Calculated properties

crystal, symmetry, system, expt., functional, remark, result
CrAu3, Pm-3m, -, -, PBEsol, -, unit cell dimension a 4.042 Å; crystal density 16.16 g/cm3; average nearest-neighbor distance ⟨d_NN⟩ 2.858 Å; min. internuclear distance 2.858 Å
galena (lead sulphide), -, -, "smallest direct gap 0.41 eV (rocksalt, 300 K)", PBEsol, -, computed minimum direct band gap 0.208 eV
GeTe, Pnma, "(001) surface, 8.5 Å film", -, PET-OMat-S (machine-learned potential), -, surface formation energy 0.14 J/m²
In4Ga2P3As3, Cm, -, -, r2SCAN, -, average nearest-neighbor distance around Ga (CN = 4) 2.432 Å
W2GeSi, P-6m2, "(11-20) surface plane, 4.7 Å thick film", -, r2SCAN, -, work function φ 4.57 eV
ZrPtS2Se2, P3m1, "Y substituting for Zr, 1 in 4", -, rev-vdW-DF2, -, electronic DOS in a window of about ±0.4 eV centered on the Fermi energy 0.209 states/eV per atom
Ba3PbTi4O12, I4mm, -, -, PBE, doubtful, electron effective mass m* 0.81 m_0
antifluorite lithia, -, -, volume 8.19 Å³/atom (diffraction), SevenNet-l3i5+D3(BJ) (machine-learned potential), -, atomic volume 7.8 Å3/atom
SnGe3S2Se2, Pm, -, -, rVV10, -, unit cell dimension a 4.505 Å; b 7.827 Å; lattice constant c 11.16 Å
Ga3AlP4, P-4m2, "antimony incorporated on the phosphorus sublattice (next to 4 Ga), 1 in every 16 substituted", -, r2SCAN, -, energy of substitution 1.13 eV
PbO, Pmn21, "sheet, 1 layer", -, rev-vdW-DF2, -, average nearest-neighbor distance ⟨d_NN⟩ 2.242 Å; distance between the outermost atomic planes 2.788 Å; unit cell dimension a 3.520 Å; b 3.554 Å
SnSi5C6, P3m1, "nitrogen incorporated on the carbon sublattice (site 6 of 6), 1 in every 24 substituted", -, r2SCAN, -, unit cell dimension a 3.157 Å; lattice constant c 15.56 Å; average bond length at the dopant site (4 nearest neighbors) 1.949 Å; volumetric strain based on volume per atom -0.386 %